First-principles data

crystal & space group & system & functional & remark & result & lab value \\
\hline
vacancy-ordered double perovskite Rb$_{2}$PdBr$_{6}$ & Fm$\bar{3}$m, No. 225 & (110) face, 14.6 Å film & HISS & - & theoretical energy band gap 2.12 eV & - \\
ZrNb$_{3}$Al$_{2}$C$_{2}$ & P3m1, No. 156 & (11$\bar{2}$0) face, 7.8 Å film & r2SCAN & - & WF 3.28 eV & - \\
moganite (SiO$_{2}$) & - & lithium on the silicon site (site 2 of 2), 1 in 18 & LDA & doubtful: it includes the strain energy of another functional's geometry & substitutional energy 11.16 eV & - \\
CoCuIn$_{3}$ & P3m1, No. 156 & - & r2SCAN & - & unit-cell edge length a 4.426 Å; unit cell dimension c 5.328 Å; crystallographic density D$_{x}$ 8.576 g/cc; mean distance to the closest neighbouring atom 2.623 Å; minimum interatomic distance 2.609 Å & - \\
NpAsTe & P4/nmm, No. 129 & (100) face, 8.1 Å film & r2SCAN & doubtful: the cell isn't fully relaxed & net magnetization 1.31 μ_B/atom & - \\
beta-BeO & - & selenium on the oxygen site, 1 in 16 & LC-ωPBE & - & theoretical maximum gap around the Fermi energy 12.11 eV; theoretical HOMO-LUMO gap 12.11 eV & undoped BeO (wurtzite, P63mc): band gap = 10.6 eV \\
Sc$_{3}$CoGa$_{3}$Sn$_{2}$ & P$\bar{6}$2m, No. 189 & (10$\bar{1}$0) face, 12.0 Å film & r2SCAN & - & mean distance to the closest neighbouring atom 2.605 Å; geometric slab thickness excluding atomic radii 10.46 Å; minimum interatomic distance 2.481 Å & - \\
Hf4RhAu & P4/mmm & neutral Hf vacancy (12-fold site), 24-atom cell & PBEsol & - & electronic DOS in a window of about ±0.4 eV centered on the Fermi energy 0.841 states/eV per atom & - \\
SnGe$_{11}$ & R3, No. 146 & phosphorus on the germanium site (site 2 of 7), 1 in 44 & LDA & - & electronic DOS in a window of about ±0.4 eV centered on the Fermi energy 0.155 states/eV per atom & - \\
Sr$_{3}$Pt$_{4}$Zn$_{4}$ & I$\bar{4}$2m, No. 121 & neutral platinum vacancy defect, 33-atom cell & BEEF-vdW & - & electronic DOS in a window of about ±0.4 eV centered on the Fermi energy 0.356 states/eV per atom & - \\
FeIn$_{2}$O$_{4}$ & I4$_{1}$/amd, No. 141 & antimony on the iron site, 1 in 4 & r2SCAN & doubtful: it includes the strain energy of another functional's geometry & substitutional energy 1.68 eV & - \\
Ca$_{3}$PtPd$_{2}$Ni$_{6}$ & C2/m, No. 12 & silver on the nickel site, 1 in 18 & PBEsol & doubtful: it relaxed to a cell whose proportions differ from the given one's by over 8% & electronic DOS in a window of about ±0.4 eV centered on the Fermi energy 0.943 states/eV per atom; spin polarization near the Fermi level -19.03 %; total spin magnetic moment of the cell 4.868 μ_B; largest atomic spin magnetic moment 0.328 μ_B & - \\
TaNi$_{2}$Te$_{3}$ & P2$_{1}$/m, No. 11 & freestanding sheet, 1 layer & rVV10 & - & electronic DOS in a window of about ±0.2 eV centered on the Fermi energy 0.464 states/eV per atom & - \\
tetragonal zircon BiVO4 & I41/amd & - & PET-OMat-S+D3(BJ) (machine-learned potential) & - & shear modulus (VRH average) 35.94 GPa; E$_{VRH}$ 98.20 GPa; elastic stiffness coefficient c$_{11}$ 206.8 GPa; elastic stiffness coefficient c$_{12}$ 46.57 GPa; elastic stiffness coefficient c$_{13}$ 86.34 GPa; elastic stiffness coefficient c$_{33}$ 271.4 GPa & - \\
Hg$_{2}$SeTe & I$\bar{4}$2d, No. 122 & (110) face, 9.0 Å film & HSE06 & - & theoretical energy band gap 1.32 eV & - \\
Co2GaGe & Fm-3m & - & SevenNet-0 (machine-learned potential) & - & formation enthalpy -0.21 eV/atom & - \\